Measurements on Tl3AsS3 (R3m) find a melting point of 598 K (DTA and sealed-tube runs). With PBEsol, we obtain for ellisite (Tl3AsS3) (R3m) a melting point of 620.0 K.
Calculations on Al2Sn (I4/mmm) with PET-OMAD-S (machine-learned potential) (remark: doubtful: it relaxed to a cell whose proportions differ from the given one's by over 8%) yield a lowest zone-centre optic mode frequency (negative when imaginary) of 45.97 cm-1.
Calculations on CdZnS₂ (No. 160) with PBE (remark: doubtful: it includes the strain energy of another functional's geometry) yield a formation enthalpy of -0.66 eV atom⁻¹.
Calculations on γ-CuBr (uniaxial strain ε = +2% along [111]) with r2SCAN yield a lowest zone-centre optic mode frequency (negative when imaginary) of 130.6 cm-1.
With PBE, we obtain for Sn₃Ge₄Si₅ (No. 156) a formation enthalpy of 0.14 eV atom⁻¹.
Calculations on SiPCl (No. 46) with PBE+D3(BJ) yield an average volume per atom of 24.8 Å³/atom.
As measured, unstrained BaTiO3 (P4mm) has a highest zone-centre phonon of 515 cm⁻¹ (single crystal, Raman). Calculations on tetragonal BaTiO3 (P4mm) (+2.4% uniaxial strain along [001], other dimensions held) with SevenNet-0+D3(BJ) (machine-learned potential) (remark: without LO-TO splitting) yield a highest optical phonon frequency at Γ of 588 cm-1.
With AM05, we obtain for Co₂Al₅ (No. 194) (+3% (0001) biaxial strain) a DOS near EF (about ±0.4 eV) of 0.331 states/eV per atom.
Calculations on GeTiO₄ (No. 149) ((0001)-plane biaxial strain: +1%, cell clamped out of plane) with rigid-ion Morse (force field) (remark: doubtful) yield an energy difference ΔE with respect to the unstrained lattice of 3.187 meV atom⁻¹ and an average in-plane stress (σxx + σyy)/2 (tensile > 0) of 2.273 GPa.
With PBE+U, we obtain for Eu₄CaO₅ (No. 87) an average volume per atom of 16.6 Å³/atom.
Calculations on Sc₂MoN₂O₂ (No. 187) with RPBE yield a DOS near EF (about ±0.2 eV) of 0.395 states/eV per atom.
With HSE06, we obtain for SnGeSi₆ (No. 160) (at p = 1 GPa) a calculated minimum direct band gap of 0.822 eV.
With PBE, we obtain for GeTeO4 (Cmmm) (at 5 GPa) an average volume per atom of 12.2 Å³/atom.
Calculations on Bi₅Sb₃ (No. 160) (at p = 4.5 GPa) with r2SCAN yield a volume change of -10.21 %.
With LDA, we obtain for Ti₂VCN₂ (No. 12) ((100)-plane biaxial strain: -1.5%, cell clamped out of plane) a DOS near EF (about ±0.4 eV) of 0.410 states/eV per atom, an energy difference ΔE with respect to the unstrained lattice of 9.820 meV atom⁻¹ and an average in-plane stress (σxx + σyy)/2 (tensile > 0) of -12.02 GPa.
With PBE0@PBE, we obtain for Li2ZrTeO6 (R3) a calculated minimum direct band gap of 5.872 eV.
With GW (G0W0 from PBE), we obtain for alpha-LiAlO₂ (No. 166) (+1% [0001] uniaxial strain, lateral dimensions fixed) a calculated minimum direct band gap of 9.244 eV.
With WC, we obtain for Zr4Fe6AlSb (P-3m1) (spins alternating (0001) planes) a net magnetization of 0.00 μB/atom.
With PBEsol, we obtain for MnAl₂Te₄ (No. 121) (+3.6% shear deformation between [001] and [100]) a calculated bandgap of 0.78 eV.
With LAK, we obtain for Pb2TiSnO6 (I4mm) (+2% uniaxial strain along [100], other dimensions held) a calculated minimum direct band gap of 3.285 eV.
With PBEsol, we obtain for ZrPdGe₂Si₂ (No. 5) an average volume per atom of 16.1 Å³/atom.
Calculations on FeCO₃ (No. 167) (at p = 5 GPa) with PBEsol yield a lowest zone-centre optic mode frequency (negative when imaginary) of 166.1 cm-1.
With HSE06@PBE, we obtain for a two-dimensional structure of Mg₂SnBr₆ (biaxial strain ε∥ = -3%) a calculated minimum direct band gap of 3.987 eV.
Calculations on LuTaO4 (P21) with MACE-MPA-0 (machine-learned potential) (remark: without LO-TO splitting) yield a highest optical phonon frequency at Γ of 776 cm-1.